Simulation summary

RuIn3 (P42/mnm)
functional: HSE06 hybrid DFT
cell length a: 7.007 Å
c: 7.265 Å
lab value: a = 6.995, c = 7.236 Å (powder X-ray diffraction)

spinel FeV2O4
functional: vdW-DF3-opt2
formation enthalpy: -2.09 eV per atom

α-NiS (P63/mmc)
functional: r²SCAN+rVV10
remark: in its own antiferromagnetic order
net spin moment: 0.00 μB/atom

spinel zinc chromite, geometry optimized at the r²SCAN+U level
functional: G₀W₀@HSE06
calculated band gap: 5.24 eV